{"compound": "rhombohedral La6UO12 (lanthanum uranium oxide)", "space_group": "R-3", "method": "DFT-r2SCAN", "heat of formation [eV atom⁻¹]": -3.73}
{"compound": "tetragonal La5OSi3", "space_group": "I4/mcm", "method": "DFT-r2SCAN", "mean atomic volume [Å3/atom]": 26.1}
{"compound": "monoclinic BiInS3 (bismuth indium sulfide)", "space_group": "P2_1/m", "method": "DFT-HSE06", "calculated bandgap energy [eV]": 1.97, "expt.": "BiInS3 (Pnma): band gap 1.3 eV (film, 500 nm, optical absorption)"}
{"compound": "triclinic Cr8O21 (chromium oxide)", "space_group": "P-1", "method": "r²SCAN+U", "density [g/cm³]": 3.08, "energy above the convex hull of competing phases [meV per atom]": 38}
{"compound": "C14 Laves phase DyMg2", "space_group": "P6_3/mmc", "method": "DFT-r2SCAN", "density [g/cm³]": 4.55, "energy above the convex hull of competing phases [meV per atom]": -2, "total DOS at the Fermi energy [per eV per atom]": 0.91}
{"compound": "Pd5Al3", "space_group": "Pbam", "method": "DFT-r2SCAN", "intermediate principal plasma energy normalized to the largest": 0.97, "solar absorptance of a flat surface [%]": 35, "daylight transmittance at a film thickness of 10 nm [%]": 30, "LSPR quality factor −ε′/ε″ (λ = 633 nm)": 0.55, "reflectivity at 633 nm [%]": 63, "variation of reflectance R with polarisation at 633 nm [points]": 10}
{"compound": "tetragonal Ag2AsCuTe4", "space_group": "I-42m", "method": "r²SCAN+rVV10", "K_0 [GPa]": 52}
{"compound": "orthorhombic CdCu2S2SiTe2", "space_group": "Fmm2", "method": "DFT-r2SCAN", "density [g/cm³]": 5.23, "energy above the convex hull of competing phases [meV per atom]": 77, "cohesive energy [eV atom⁻¹]": 3.38}
{"compound": "monoclinic BaCu3As2 (barium copper arsenide)", "space_group": "C2/m", "system": "(20-1) surface", "method": "DFT-r2SCAN", "surface formation energy [J/m^2]": 0.59}
{"compound": "triclinic Cs2Li2TiO4 (cesium lithium titanium oxide)", "space_group": "P-1", "system": "(101) surface", "method": "DFT-r2SCAN", "VBM depth below vacuum [eV]": 3.88}
{"compound": "Y3AlS6", "space_group": "Cmc21", "system": "(131) surface", "method": "r²SCAN+rVV10", "surface formation energy [J/m^2]": 0.85}
{"compound": "ε-dititanium nitride(110) surface", "space_group": "P4_2/mnm", "method": "DFT-r2SCAN", "vacuum work function [eV]": 3.60}
{"compound": "orthorhombic CsHg3Bi intermetallic", "space_group": "Cmcm", "system": "(110) surface", "method": "r²SCAN+rVV10", "vacuum work function [eV]": 3.88}
{"compound": "tetragonal Hf4NiAs (hafnium nickel arsenide)", "space_group": "I422", "method": "DFT-r2SCAN", "magnetic moment per atom [μB/atom]": 0.00}
{"compound": "cubic Ti3Mn intermetallic", "space_group": "Fm-3m", "method": "DFT-r2SCAN", "heat of formation [eV atom⁻¹]": -0.06}
{"compound": "orthorhombic Cu2GeSe2Te", "space_group": "Cmc2_1", "method": "HSEsol", "magnetic moment per atom [μB/atom]": 0.00}